Crystal & Space group & System & Method & Result & measured \\
\hline
Sn3S2Te & P-3m1 & - & PBE & heat of formation -0.4 eV/atom & - \\
LaPb2TaO6 (lanthanum lead tantalum oxide) & R3 & R3 ordering, 59% unlike pairs & PBE & crystallographic density Dx 8.594 g/cc; average nearest-neighbor distance ⟨dNN⟩ 2.163 Å; cell parameter a 6.217 Å; unit cell dimension c 28.75 Å & - \\
Cu2GaAlS4 & I-4 & on the lattice of Cu2GaAlSe4 & WC & computed band gap 0.4 eV & - \\
Sr2ZrSnO6 (strontium zirconium tin oxide) & I4/m & - & PBEsol & atomic volume 13 A^3/atom & - \\
NaTaO2S & P4/mmm & - & PBE & atomic volume 16 A^3/atom & - \\
intermetallic Co5Cu & P-3m1 & (0001)-plane biaxial strain: -0.8% & PBE & electronic density of states near the Fermi level (within about 0.2 eV) 1.048 states/eV per atom; spin polarization near the Fermi level -69.77 %; maximum local spin moment 1.648 Bohr magnetons; ΔE vs. the undeformed cell 1.939 meV per atom; mean in-plane stress σ∥ (positive = tensile) -3.620 GPa & - \\
Hg7ZnSe3Te5 & R3m & - & PET-OMAD-S (machine-learned potential) & bulk modulus B0 44 GPa & - \\
Nb4AlC3 MAX phase & - & -1.5% [1-100] uniaxial strain & PBEsol & cell parameter a 3.087 Å; unit cell dimension c 24.23 Å; crystallographic density Dx 7.150 g/cc; average nearest-neighbor distance ⟨dNN⟩ 2.255 Å; shortest bond length from C to its first coordination sphere 2.134 Å; longest C bond length in the first coordination shell 2.236 Å & unstrained Nb4AlC3 (413 MAX phase, P63/mmc): a = 3.123, c = 24.109 Å; unstrained Nb4AlC3 (P63/mmc): density 6.98 g/cm³ \\
InGaTe3 (indium gallium telluride) & R3c & - & MACE-MPA-0 (machine-learned potential) & atomic volume 31 A^3/atom & - \\
cubic barium titanate & Pm-3m & - & HSE06 & computed Eg^dir 3.124 eV & band gap 3.41 eV (thermal gap from high-temperature equilibrium conductivity (above 600 C), conductivity minimum vs PO2) \\
WMoS2Se2 & Pm & +1.5% [100] uniaxial strain & GFN1-xTB (tight binding) & computed Eg^dir 1.602 eV & WMoS2Se2 (alloy, P63/mmc): optical gap 1.74 eV (nanostructure, UV-Vis absorbance) \\
ScGa2N3 (scandium gallium nitride) & Cm & - & r2SCAN & CBM effective mass 0.23 mₑ & - \\
Mn6CBi4 & P63/mmc & - & PBE & heat of formation 0.2 eV/atom & - \\
CdHgSSe & P3m1 & - & PBEsol & atomic volume 27 A^3/atom & - \\
GdAgS2 (gadolinium silver sulfide) & R3m & (0001)-plane biaxial strain: -3.6% & PBE & out-of-plane strain normal to (0001) 5.083 % & - \\
YScAlN3 (yttrium scandium aluminum nitride) & I4mm & - & PBEsol & atomic volume 12 A^3/atom & - \\